{"formula": "orthorhombic ZnGeN2", "sg": "Pna21", "case": "+2.25% biaxial strain in the (001) plane", "xc": "SOGGA11", "energy relative to the unstrained cell [meV/atom]": 12.38, "mean in-plane stress, positive in tension [GPa]": 7.837}
{"formula": "LuBa2PO6", "sg": "Fm-3m", "case": "+0.8% isotropic strain within the (001) plane", "xc": "HSE", "computed band gap [eV]": 6.25}
{"formula": "wolframite-type MgMoO4", "sg": "P2/c", "case": "at 6 GPa", "xc": "r²SCAN", "volume [Å³/atom]": 10.5, "measured": "MgMoO4 (C2/m) at ambient pressure: volume 13.23 Å³/atom (293 K, diffraction)"}
{"formula": "Tl2ZrF6", "sg": "P-3m1", "case": "at 2.5 GPa", "xc": "DFT-LDA", "computed smallest direct gap [eV]": 4.837}
{"formula": "GaMgSrGe2", "sg": "I-4m2", "xc": "OFR2", "volume [Å³/atom]": 21.9}
{"formula": "BeZnS2", "sg": "P-4m2", "case": "+3% biaxial strain in the (001) plane", "xc": "PBEsol on HSE06 bands + spin-orbit coupling", "remark": "doubtful", "electron mobility at 300 K (mean over directions) [cm²/(V s)]": 93.25, "electron mobility at 300 K (in the strained plane, on average) [cm²/(V s)]": 116.5, "electron mobility at 300 K (normal to the strained plane) [cm²/(V s)]": 46.70, "hole mobility at 300 K (mean over directions) [cm²/(V s)]": 51.26, "hole mobility at 300 K (in the strained plane, on average) [cm²/(V s)]": 52.46, "hole mobility at 300 K (normal to the strained plane) [cm²/(V s)]": 48.88}
{"formula": "CdCu2GeSSe3", "sg": "Cm", "case": "at a pressure of 2 GPa", "xc": "HSE", "computed band gap [eV]": 1.16}
{"formula": "AlGaHf", "sg": "Pmma", "xc": "r2SCAN+SOC", "density of states within about 0.2 eV of the Fermi level [states/eV per atom]": 0.405}